{"compound": "trigonal CaMgCoF6", "space_group": "P-31c", "method": "PBE+U", "unit-cell edge length a [Å]": 5.294, "c-axis length [Å]": 9.803}
{"compound": "W", "space_group": "Im-3m", "measured": "volume 15.85 Å³/atom (diffraction)", "method": "PBE", "mean atomic volume [A^3/atom]": 16}
{"compound": "tetragonal Ag3CuNi2Sn2", "space_group": "P-4m2", "system": "-0.8% uniaxial strain parallel to [100]", "method": "r²SCAN", "calculated bandgap energy [eV]": 0.0}
{"compound": "trigonal LiFeS2", "space_group": "P-3m1", "system": "[0001]–[1-100] shear strain: +3.6%", "method": "LDA", "DOS near EF (about ±0.2 eV) [states/eV per atom]": 0.887, "average Fermi velocity [10⁵ m/s]": 1.422, "spin polarisation near the Fermi level [%]": -77.54, "largest atomic spin magnetic moment [Bohr magnetons]": 0.851, "ΔE vs. the undeformed cell [meV atom⁻¹]": 2.601, "shear stress [GPa]": 1.710}